wurtzite ZnO (space group P63mc), (10-10) surface, 11.4 Å film
functional: PET-OMat-S (machine-learned potential)
surface energy: 0.87 J/m²

B1 PbTe, (110) facet, thickness t = 13.7 Å
functional: PBEsol
mean distance to the nearest neighbour: 3.057 Å
distance between the film's outermost nuclei: 11.63 Å
shortest distance between two atoms: 3.035 Å

Al4GeO8 (space group C2/m), Cd substituting for Al (6-fold site), 1 in 8
functional: PBE+D3(BJ)
remark: doubtful: the moment doesn't fit the electron count, so bands are partly filled on this k-mesh
net spin moment of the cell: 0.506 μB
largest spin moment on one atom: 0.135 μB

ScZrCu2 (space group P4/mmm), (110) surface, 4.5 Å film
functional: PBE
density of states within about 0.2 eV of the Fermi level: 1.373 states/eV per atom

hexagonal PdBi (space group P63/mmc), (11-20) facet, thickness t = 8.5 Å
functional: PBE
work function: 4.30 eV

rhombohedral Cd2PI (space group R3m)
functional: PET-MAD-S 1.6 (machine-learned potential)
remark: without LO-TO splitting
highest zone-center phonon frequency: 307 cm⁻¹

PdTaNbS6 (space group Cm), neutral S vacancy (site 1 of 6), 27-atom cell
functional: PBE+D3(BJ)
density of states within about 0.4 eV of the Fermi level: 0.275 states/eV per atom

rhombohedral AuPd (space group R-3m), neutral H interstitial defect (H_i), gold-rich, 32 atoms/cell
functional: r2SCAN
formation energy: -0.16 eV

orthorhombic WB4 (space group Immm), substitutional Mo impurity at the W site (Mo_W), 1-in-6 doping, with +1.5% equibiaxial strain parallel to (001)
functional: r2SCAN
substitution energy: -0.26 eV

rhombohedral ordered Ga0.5Al0.5As0.5Sb0.5 (space group R3m), neutral Ga-on-As antisite (Ga_As), pure-element reservoirs, 28-atom supercell
functional: PBEsol
formation energy: 1.73 eV

zinc-blende AlP (space group F-43m)
functional: r2SCAN
calculated band gap: 1.96 eV
experiment: band gap 2.5 eV (300 K)

In (space group I4/mmm), (001) surface, 10.8 Å film
functional: PBE
remark: doubtful: it includes the strain energy of another functional's geometry
surface energy: 0.37 J/m²
experiment: In (I4/mmm): mean surface energy 0.63 J/m² (generally measured just below melting point)

monoclinic ordered W0.5Mo0.5S2 (space group Cm), ultrathin sheet, thickness of 2 layers
functional: LDA
calculated band gap: 1.16 eV
experiment: W0.5Mo0.5S2 (alloy, P63/mmc): optical gap 1.87 eV (1 layer, reflectance contrast at room temperature)

orthorhombic CuCa2O3 (space group Immm)
functional: PBEsol
density of states within about 0.2 eV of the Fermi level: 0.116 states/eV per atom

monoclinic ordered Hf0.8Zr0.2Se2 (space group C2/m)
functional: HSE06@PBE
calculated band gap: 1.23 eV

ordered As2S1.5Se1.5, neutral Se-site vacancy (V_Se) (site 3 of 3) in a sheet, pure-element reservoirs, 30-atom supercell
functional: r2SCAN+rVV10
remark: doubtful: it includes the strain energy of another functional's geometry
formation energy: 1.00 eV